Simulation summary

According to MGGAC, VSnSe2Te2 (P2/m, no. 10) (remark: not the ground state) has a computed energy gap of 0.00 eV.
At the DFT (r2SCAN) level, TaCoNi2 (Amm2, no. 38) (ε_biax = +3% in the (001) plane) (remark: doubtful: two programs disagree under PBEsol) shows a 589 nm refractive index of 4.756, an optical extinction coefficient at a wavelength of 589 nm of 3.863 and an optical extinction coefficient at a wavelength of 193 nm of 2.442.
At the DFT (r2SCAN) level, K3Ag2AuAs2 (C2/m, no. 12) (ε_biax = -2.4% in the (001) plane) shows a volume per atom of 26.7 Å³/atom.
According to r2SCAN+rVV10, MnC18N5H16O4 (P-1, no. 2) ([001] axis strained uniaxially by +1.5%) has a lowest zone-centre optic mode frequency (negative when imaginary) of 42.14 cm^-1.
According to MACE-MPA-0 (machine-learned potential), Sb3AlN2As2 (P3m1, no. 156) has a formation energy of -0.02 eV per atom.
At the DFT-PBEsol level, CaCuFeP2 (I-4m2, no. 119) (remark: not the ground state) shows a volume per atom of 14.4 Å³/atom.
According to mTASK, HfGeSi2O8 (Pm) has a harmonic mean of the directional hole effective masses of 1.580 m_e.
At the hybrid DFT (HSE06) level, SrAg2GeS2Se2 (P1, no. 1) shows a volume per atom of 24.5 Å³/atom.
According to MACE-MPA-0 (machine-learned potential), RuCo6 (C2/m, no. 12) (ε_biax = +1% in the (100) plane) has a volume per atom of 11.5 Å³/atom.
According to r2SCAN-L, Ba2Pt3CuSn4 (P-4m2, no. 115) ([001] axis strained uniaxially by +4.5%) has a mean density of states in a window of roughly ±0.2 eV centred on EF of 0.532 states/eV per atom.
According to DFT (r2SCAN), Mn6S4SeTe (Cm, no. 8) ([001] axis strained uniaxially by +1.5%) (remark: not the ground state) has a total magnetic moment per atom of 2.50 μB per atom.
According to SCAN, AgIrRh4Ni2Al8 (Imm2, no. 44) has a computed energy gap of 0.00 eV.
At the rev-vdW-DF2 level, MgAs4S8 (P-1, no. 2) shows a formation energy of -0.26 eV per atom.
At the hybrid DFT (HSE06) level, HgCd3S3Te (R3m) (on the lattice of HgZn3S3Te) shows a computed energy gap of 0.30 eV.
At the SevenNet-l3i5 (machine-learned potential) level, Mn3Si2 (R-3m, no. 166) shows a formation energy of -0.34 eV per atom.
At the rVV10 level, Bi2GaSbTe6 (Cm, no. 8) shows a formation energy of -0.16 eV per atom.
At the DFT-PBEsol level, SrMoSe4 (I41/amd) shows a computed energy gap of 0.48 eV.
According to SCAN+rVV10, PbSi3CGe3 (P3m1, no. 156) has a mean density of states in a window of roughly ±0.2 eV centred on EF of 0.075 states/eV per atom.
At the SevenNet-0 (machine-learned potential) level, FeRhAl2 (P4/mmm, no. 123) (at the lattice parameters of FeCoAl2) shows a compression modulus of 316 GPa.
According to SevenNet-l3i5 (machine-learned potential), Sr3Sc2O5Te (P4/mmm, no. 123) has a formation energy of -2.93 eV per atom.
According to r2SCAN+D3(BJ), CO2 (Pbcn, no. 60) (ε_biax = -2.25% in the (100) plane) (remark: without LO-TO splitting) has a highest optical phonon frequency at Γ of 2410 cm^-1. Experiment gives CO2 (alpha-CO2 (cubic), Pa-3) a highest zone-centre phonon of 2344 cm⁻¹ (film, 65 K, infrared transmission spectroscopy).
According to DFT (r2SCAN), LuZrSi2 (Amm2, no. 38) (at the lattice parameters of YLuSi2) has a mean density of states in a window of roughly ±0.2 eV centred on EF of 0.451 states/eV per atom, a Fermi velocity averaged over the Fermi surface of 3.975 10⁵ m/s, a Voigt–Reuss–Hill shear modulus of 57.75 GPa, a Hill-averaged Young's modulus of 137.9 GPa, a Hill-averaged Poisson ratio of 0.194 and a longitudinal wave velocity of the polycrystalline aggregate of 4.862 km/s.
At the SevenNet-0 (machine-learned potential) level, Ta2VFe3 (R-3m, no. 166) shows a Voigt–Reuss–Hill shear modulus of 51.10 GPa, a Hill-averaged Young's modulus of 139.4 GPa, an elastic tensor component C11 of 238.3 GPa, an elastic tensor component C12 of 130.8 GPa, an elastic tensor component C13 of 129.8 GPa and an elastic tensor component C33 of 291.5 GPa.
According to DFT (r2SCAN), Al8N7As (Fmm2, no. 42) has a polycrystalline transverse sound velocity of 5.592 km/s and a Debye temperature from elastic wave velocities of 817.3 K.
According to rVV10, ScAl3S4F4 (P3m1) has a formation energy of -2.25 eV per atom.
According to PBEsol+SOC, Ba2SrRuO6 (Fm-3m, no. 225) has a mean density of states in a window of roughly ±0.2 eV centred on EF of 0.528 states/eV per atom, a highest spin magnetic moment among all atomic sites of 1.202 μB and a highest atom-resolved orbital moment mL in absolute value of 0.075 μB.
At the vdW-DF2 level, Ru4IrCo (P3m1) (-2.4% uniaxial strain along [11-20]) shows a total magnetic moment per atom of 0.21 μB per atom.
According to SevenNet-0 (machine-learned potential), Sr4AuAg3 (Pmm2, no. 25) has a formation energy of -0.45 eV per atom.
At the AM05 level, ilmenite-type MgGeO3 (R-3) shows an electron effective mass of 0.33 m_e.
At the HSEsol level, WAl8 (I4/mmm, no. 139) shows a computed energy gap of 0.00 eV.
According to r2SCAN+rVV10+SOC, Ti6NbAl5 (Cmmm, no. 65) has a formation energy of -0.37 eV per atom.
At the MACE-MPA-0 (machine-learned potential) level, ordered Ta0.5Nb0.5C (P-3m1, no. 164) (P = 12 GPa) shows a volume per atom of 12.7 Å³/atom.